Calculated properties

delafossite CuTaN2 (space group R-3m), -2.4% biaxial strain in the (0001) plane; r²SCAN; calculated smallest direct gap 0.829 eV
hexagonal GaBN2 (space group #187); HSE; calculated smallest direct gap 3.120 eV
half-Heusler FeTaSb (space group #216), (001) in-plane biaxial strain of -1%; GW (G0W0 from PBE); calculated smallest direct gap 1.064 eV
monoclinic SnCdMg2O4 (space group #6), pressurized to 2 GPa; LDA; calculated smallest direct gap 0.900 eV
tetragonal NbScBa2O6 (space group #123); GGA-PBE; calculated smallest direct gap 0.766 eV
In2Ga4ScAlSe12 (space group P1), +1.5% biaxial strain in the (010) plane; GLLB-SC; calculated smallest direct gap 1.452 eV
CuPt-ordered GaAlAs2; HSE; calculated smallest direct gap 1.744 eV
cubic zinc monosulfide; PBE0@PBE; calculated smallest direct gap 3.903 eV; vs measured: band gap = 3.6 eV (β, 0 K)
trigonal ScLaF6 (space group #164), in the LuScF6 lattice; GGA-PBE; calculated smallest direct gap 6.098 eV
cubic perovskite CaHfO3 (space group Pm-3m), at 6 GPa; WC; calculated smallest direct gap 3.921 eV
tetragonal aluminum orthotantalate (space group #115), pressurized to 8 GPa; PW91; calculated smallest direct gap 3.129 eV
Si2GeSn (space group Pmm2), +3% biaxial strain in the (001) plane; PW91 (remark: doubtful: the gap is so narrow that the bands may be crossed or inverted); calculated smallest direct gap 0.262 eV
inverse perovskite barium lithium fluoride, strained +1.5% in shear between [110] and [001]; GW (G0W0 from PBE); calculated smallest direct gap 9.837 eV; vs measured: unstrained LiBaF3 (Pm-3m): optical gap = 10.08 eV (single crystal, VUV absorption edge)
cubic ZnCd3Te4 (space group #215); HSE06@PBE; calculated smallest direct gap 1.597 eV
orthorhombic titanium orthosilicate (space group #65), +4.5% uniaxial strain parallel to [001]; GGA-PBEsol; calculated smallest direct gap 1.036 eV
monoclinic Ga3P2As (space group #9); HSE06@PBE; calculated smallest direct gap 2.184 eV
ScInAl2O6 (space group R3); PBE0; calculated smallest direct gap 6.275 eV
sulvanite-type copper tantalum selenide (space group #215); r²SCAN; calculated smallest direct gap 2.236 eV
rhombohedral AlIn3O6 (space group #146); HSE06@PBE; calculated smallest direct gap 3.201 eV
rhombohedral lanthanum aluminium oxide, +1.6% uniaxial strain parallel to [1-100]; LAK; calculated smallest direct gap 4.372 eV; vs measured: unstrained LaAlO3 (perovskite, R-3c): band gap = 5.6 eV
WMoO6 (space group P21/m); HSE06@PBE; calculated smallest direct gap 3.532 eV
orthorhombic WHfO5 (space group #31), in the TiWO5 lattice; HSE03; calculated smallest direct gap 1.984 eV
MgZn2O3 (space group Immm), on the lattice of CdZn2O3; PBE+D3; calculated smallest direct gap 1.539 eV; vs measured: MgZn2O3 (alloy, P63mc): band gap = 3.99 eV (film, optical transmission)
MgZnTe2 (space group Cm); HSE06@PBE; calculated smallest direct gap 2.395 eV
Sc2GeSiO7 (space group Cm), on the lattice of In2GeSiO7; PBEsol0; calculated smallest direct gap 6.946 eV
zinc-blende GaAs (space group F-43m), +4.5% uniaxial strain along [110]; GW (G0W0 from PBE) (remark: doubtful: the gap is so narrow that the bands may be crossed or inverted); calculated smallest direct gap 0.048 eV; vs measured: unstrained GaAs (sphalerite, F-43m): band gap = 1.42 eV (298 K)
rhombohedral ScLu2YO6 (space group #146); GGA-PBEsol; calculated smallest direct gap 4.135 eV
In6Ga2Se5S3 (space group P3m1), -1.5% uniaxial strain along [1-100]; HSE06@PBE; calculated smallest direct gap 1.199 eV
monoclinic Zr3Si3N8 (space group #5); HSE06@PBE; calculated smallest direct gap 2.858 eV
trigonal silver pyrovanadate (space group #164); r²SCAN; calculated smallest direct gap 0.452 eV
Pb2TiSnO6 (space group Amm2), +4.5% shear strain between [001] and [010]; PBE0; calculated smallest direct gap 3.948 eV
rhombohedral Sn4S5Se3 (space group #160), (0001) in-plane biaxial strain of +1.6%; HSE06@PBE; calculated smallest direct gap 1.387 eV; vs measured: unstrained SnS1.25Se0.75 (alloy, P-3m1): optical gap = 1.71 eV (300 K, piezoreflectance)